DFT results

At the DFT (PBEsol) level, L21 Cu2CoSn (at 8 GPa) shows a magnetic moment of 0.12 μB per atom. According to DFT (PBE), wurtzite ZnS (-1% biaxial strain in the (0001) plane) has a lowest optical phonon at the zone centre (negative if imaginary) of 68.64 cm⁻¹ and a mean electronic relative permittivity of 5.847. Experiment gives unstrained ZnS (ZnS type) an electronic permittivity of 5.07. According to r2SCAN meta-GGA, Bi3NiO6 (P31c) has a calculated gap between filled and empty bands at the mesh's k-points, which can be wider than the band gap (0 if under 0.1 eV) of 0.00 eV. According to vdW-DF-C09, tetragonal CuCo7 (P4/mmm, tetragonal) has a magnetic moment of 1.42 μB per atom. At the DFT (PBEsol) level, tetragonal Ag3In4 (I4/mmm, tetragonal) shows a volume of 20.7 Å³ per atom. According to DFT (PBEsol), tetragonal MnCoNiAl (P4mm, tetragonal) has a density of states within about 0.2 eV of the Fermi level of 0.488 states/eV per atom, a mean Fermi velocity of 3.661 10⁵ m/s, a spin polarisation near the Fermi level of 32.17 % and a largest spin moment on one atom of 3.131 μB. At the DFT (PBE) level, rhombohedral AgNO3 (R3m, rhombohedral) (on the lattice of KNO3) shows a lowest optical phonon at the zone centre (negative if imaginary) of -178.1 cm⁻¹, a mean electronic relative permittivity of 2.761, a long-wavelength refractive index (mean over directions) of 1.661 and a birefringence (extraordinary less ordinary index) of -0.324. As measured, unstrained AgNO3 (Pbca) has a refractive index of 1.729 (at 589 nm). According to r2SCAN meta-GGA, a sheet of W2MoReSeS7 has a density of states within about 0.2 eV of the Fermi level of 0.239 states/eV per atom, a spin polarisation near the Fermi level of 55.33 % and a largest spin moment on one atom of 0.498 μB. At the DFT (PBEsol) level, monoclinic Mg3Cd4SeTe6 (Cm, monoclinic) (+2% biaxial strain in the (001) plane) shows an energy relative to the unstrained cell of 3.695 meV/atom and a mean in-plane stress, positive in tension of 0.947 GPa. According to DFT (PBEsol), monoclinic BaSb2 (C2/m, monoclinic) has a volume of 35.5 Å³ per atom. In experiments on BaSb2 (P21/m), the volume is 34.73 Å³/atom (293 K, diffraction). At the DFT-LDA level, hexagonal NbSTe (P-6m2, hexagonal) shows a density of states within about 0.2 eV of the Fermi level of 1.154 states/eV per atom. According to DFT (PBEsol), trigonal HfZrCN (P3m1, trigonal) has a formation energy of -1.34 eV per atom.